Simulation summary

orthorhombic TiHfSn2O6 (Pmm2) by DFT-PBEsol (remark: doubtful: it includes the strain energy of another functional's geometry) → E_form -2.41 eV per atom
orthorhombic Nb2Se5 (Pmm2) by DFT-PBEsol → E_form -0.38 eV per atom
orthorhombic TiW2ZrSi4 (Pmm2) by DFT (LDA) → E_form -0.32 eV per atom
monoclinic Ta2LuLaO8 (P2) by SCAN → E_form -3.54 eV per atom
monoclinic VTaSi4 (P2) by DFT-PBE (remark: doubtful: it includes the strain energy of another functional's geometry) → E_form -0.44 eV per atom
orthorhombic TiSi3O8 (Fmm2) by DFT-PBEsol → E_form -2.91 eV per atom
In2Al4N5P (P3m1) by PET-OMAD-S (machine-learned potential) (remark: doubtful: it includes the strain energy of another functional's geometry) → E_form -0.75 eV per atom
GaAlN2 (P3m1), P3m1 order with 17% unlike pairs by WC (remark: doubtful: it includes the strain energy of another functional's geometry) → E_form -1.03 eV per atom
monoclinic NbTaSe3 (P21/m) by rSCAN (remark: doubtful: it includes the strain energy of another functional's geometry) → E_form -0.93 eV per atom
cubic BiTlCs2Br6 (Fm-3m) by DFT (LDA) (remark: doubtful: it includes the strain energy of another functional's geometry) → E_form -1.40 eV per atom
HfNbO4 (Pmn21) by DFT-PBEsol (remark: doubtful: it includes the strain energy of another functional's geometry) → E_form -3.11 eV per atom
NaInO2 (R-3m) by DFT (LDA) (remark: doubtful: it includes the strain energy of another functional's geometry) → E_form -1.88 eV per atom
rhombohedral Y2TeO6 (R-3) by MACE-MPA-0 (machine-learned potential) → E_form -2.60 eV per atom
tetragonal Al3Ru2 (I4/mmm) by DFT (LDA) → E_form -0.67 eV per atom
tetragonal TaLi2Te2 (P-4m2) by DFT-PBE → E_form -0.20 eV per atom
orthorhombic Cd2Be (Amm2) by DFT-PBE → E_form 0.28 eV per atom
trigonal InGaN2 (P3m1) by DFT (LDA) → E_form -0.38 eV per atom
PbSrSn2O6 (I-42m) by DFT-r2SCAN → E_form -2.03 eV per atom
LaCo5Ga (P63/mmc) by DFT-PBE → E_form -0.09 eV per atom
MnCoGe (P63/mmc) by DFT-PBEsol → E_form -0.21 eV per atom
tetragonal Ga3RhLa (I4mm) by PET-OMat-S (machine-learned potential) → E_form -0.70 eV per atom
rhombohedral NiRuSi4 (R-3m) by vdW-DF-cx (remark: doubtful: it includes the strain energy of another functional's geometry) → E_form -0.35 eV per atom
orthorhombic Nb2Pd3S8 (Pbam) by optB88-vdW → E_form -0.87 eV per atom
Cs3Mn2VO8 (P-3m1) by PBE+U → E_form -1.83 eV per atom
Zr2SeTe3 (P3m1) by PBE+D3(BJ) → E_form -1.00 eV per atom
cubic PtCo (Pm-3m) by SCAN (remark: doubtful: it includes the strain energy of another functional's geometry) → E_form -0.12 eV per atom [measured: PtCo (P4/mmm): formation enthalpy = -25 kJ/mol (thermochemical compilation)]
monoclinic GeSi5N8 (Pm) by DFT-PBE (remark: doubtful: it includes the strain energy of another functional's geometry) → E_form -0.90 eV per atom
tetragonal SnZnS2 (P4mm) by optB86b-vdW (remark: doubtful: it includes the strain energy of another functional's geometry) → E_form -0.42 eV per atom
rock-salt GaP (Fm-3m) by MS2 → E_form 0.01 eV per atom [measured: GaP (cubic, F-43m): formation enthalpy = -102 kJ/mol]
rhombohedral Al3P3N8 (R-3m) by PET-OMAD-S (machine-learned potential) → E_form -0.82 eV per atom
cubic Al4PN3 (P-43m) by DFT-PBE → E_form -0.96 eV per atom
ZrTaSi4 (F222) by DFT-PBE (remark: doubtful: it includes the strain energy of another functional's geometry) → E_form -0.51 eV per atom